First-principles data

Compound, Space group, System, Theory, Remark, Result, lab value
rhombohedral In14Ga13Sb2P27, No. 146, -, r2SCANh, -, computed bandgap energy 1.1 eV, -
trigonal LiNi16IrO18, No. 162, -, r2SCAN+U, -, compression modulus 200 GPa, -
Mg4Ti3N6, R-3m, -, r2SCAN meta-GGA, -, E_form -1.4 eV/atom, -
trigonal PmTa26C27, No. 164, -, r2SCAN meta-GGA, -, E_form -0.6 eV/atom, -
triclinic V2W8Mo2O35, No. 2, -, G₀W₀@r2SCAN, -, computed Eg^G₀W₀ 2.46 eV, -
PdAg2Te, Cmcm, -, r2SCAN meta-GGA, -, magnetic moment per atom 0.0 μ_B/atom, -
Sr6HfO8, Fm-3m, (111) surface, r2SCAN meta-GGA, "on (111), C next to Sr, H to O and Sr", dissociation barrier of adsorbed CH4 (r2SCAN) 0.41 eV, -
trigonal silver, No. 164, -, r2SCAN+rVV10, -, volume per atom 18 Å³ per atom, Ag (Fm-3m): volume 16.87 Å³/atom (diffraction)
rhombohedral CoNi4Cu11, No. 166, -, r2SCAN meta-GGA, the magnetic order is undecided, highest magnetic moment on any atom 2.01 Bohr magnetons; saturation magnetization 0.29 T; spin polarization ratio at the Fermi energy (absolute value) 49 %; min(E_non-FM) − EFM 0.0 meV per magnetic atom, -
orthorhombic potassium metavanadate, No. 57, -, r2SCAN meta-GGA, -, volume per atom 16 Å³ per atom, volume 15.87 Å³/atom (diffraction)
CaO3, P-421m, -, r2SCAN+rVV10, -, volume per atom 11 Å³ per atom, -
K3HgRu4O12, R3, -, r2SCAN meta-GGA, -, volume per atom 14 Å³ per atom, -
monoclinic Zr4O6(OH)4·H2O, No. 15, -, r2SCAN meta-GGA, -, compression modulus 74 GPa, -
Rh2O3(II)-type ferric oxide, No. 60, -, r2SCAN+U, -, highest magnetic moment on any atom 3.90 Bohr magnetons; saturation magnetization 0.00 T; min(E_non-FM) − EFM -215 meV per magnetic atom, "Fe2O3 (maghemite (γ)): saturation magnetisation 0.54 T (298 K); Fe2O3 (α, corundum, R-3c): ordered moment 5 μB (for Fe, approximate, neutron diffraction)"
triclinic PdIn14Ge6S28, No. 2, -, r2SCANh, -, computed smallest valence-to-conduction band separation at the same k-point 1.64 eV; density 4.53 g/cm³; ΔE vs. competing phases 106 meV per atom, -
forsterite (Mg2SiO4), Pnma, ion: Mn2+, "a hybrid's calculation of manganese's light (HSE06 ΔSCF on r2SCAN+U's structure, scaled to measurement)", -, luminescence energy of divalent manganese 1.9 eV, -